{"formula": "TaNbC", "sg": "P3m1", "case": "+3% axial strain in the [0001] direction", "xc": "PET-OMAD-S (machine-learned potential)", "mean atomic volume [Å^3/atom]": 13.9}
{"formula": "silver metagermanate", "sg": "Cmc2_1", "xc": "SevenNet-l3i5 (machine-learned potential)", "mean atomic volume [Å^3/atom]": 15.1}
{"formula": "TaNBr", "sg": "Cmmm", "xc": "PBE", "mean atomic volume [Å^3/atom]": 17.5}
{"formula": "Ba2HfPbO6", "sg": "P4/mmm", "xc": "PBEsol", "mean atomic volume [Å^3/atom]": 14.9}
{"formula": "ordered Hf1.5Zr1.5O", "sg": "C2", "case": "-2% isotropic strain within the (001) plane", "xc": "PBEsol", "mean atomic volume [Å^3/atom]": 16.6}
{"formula": "RuNiAl2", "sg": "P4/mmm", "case": "-0.8% axial strain in the [001] direction", "xc": "RPBE", "mean atomic volume [Å^3/atom]": 13.1}
{"formula": "cubic cesium tin bromide", "xc": "PBEsol", "mean atomic volume [Å^3/atom]": 38.6}
{"formula": "YCoAl9", "sg": "P6_3/mmc", "xc": "PBE", "mean atomic volume [Å^3/atom]": 17.5}
{"formula": "Hf2ZrS6", "sg": "C2/m", "xc": "PBE+D3(BJ)", "mean atomic volume [Å^3/atom]": 21.6}
{"formula": "HfZr3V2N6", "sg": "P-3m1", "xc": "PBE", "remark": "doubtful", "mean atomic volume [Å^3/atom]": 11.3}
{"formula": "Ag2Pb", "sg": "Fm-3m", "xc": "PBEsol", "mean atomic volume [Å^3/atom]": 23.6}
{"formula": "ordered MoS0.75Te1.25", "sg": "Cm", "case": "-1.5% axial strain in the [100] direction", "xc": "rev-vdW-DF2", "mean atomic volume [Å^3/atom]": 22.3}
{"formula": "tantalum", "sg": "Im-3m", "case": "pressure: 12 GPa", "xc": "PBEsol", "mean atomic volume [Å^3/atom]": 16.8, "measured": "Ta (Im-3m) at ambient pressure: volume = 18.01 Å³/atom (diffraction)"}
{"formula": "CsCl-type AuZn", "case": "pressure: 8 GPa", "xc": "PET-OMat-S (machine-learned potential)", "mean atomic volume [Å^3/atom]": 15.2, "measured": "AuZn (Pm-3m) at ambient pressure: volume = 15.48 Å³/atom (diffraction)"}
{"formula": "NiCu3", "sg": "Pmmm", "case": "-1.2% isotropic strain within the (001) plane", "xc": "MACE-MPA-0 (machine-learned potential)", "mean atomic volume [Å^3/atom]": 11.5}
{"formula": "Pb2CGe", "sg": "P3m1", "xc": "r2SCAN+D3(BJ)", "mean atomic volume [Å^3/atom]": 24.7}
{"formula": "Sn2S3Se", "sg": "Cm", "case": "at 1.5 GPa", "xc": "r2SCAN+D3(BJ)", "mean atomic volume [Å^3/atom]": 22.8}
{"formula": "tetragonal Ba122", "sg": "I4/mmm", "xc": "optB88-vdW", "mean atomic volume [Å^3/atom]": 20.4, "measured": "volume = 20.43 Å³/atom (293 K, diffraction)"}
{"formula": "HfZrN2", "sg": "P4/mmm", "xc": "SevenNet-0 (machine-learned potential)", "mean atomic volume [Å^3/atom]": 12.0}
{"formula": "lanthanum titanium trioxide", "sg": "P3m1", "xc": "MACE-MPA-0 (machine-learned potential)", "mean atomic volume [Å^3/atom]": 13.6, "measured": "LaTiO3 (Pm-3m): volume = 12.05 Å³/atom (diffraction)"}
{"formula": "ordered CdSe0.5Te0.5", "sg": "R-3m", "xc": "LDA", "mean atomic volume [Å^3/atom]": 23.6}
{"formula": "BaPbSn2O6", "sg": "I-42m", "xc": "PBE", "mean atomic volume [Å^3/atom]": 14.4}
{"formula": "Bi3Ge", "sg": "Cm", "xc": "PET-OMat-S (machine-learned potential)", "mean atomic volume [Å^3/atom]": 32.4}
{"formula": "delta1-molybdenum mononitride", "xc": "BLYP", "mean atomic volume [Å^3/atom]": 10.7, "measured": "MoN (P63mc): volume = 10.01 Å³/atom (diffraction)"}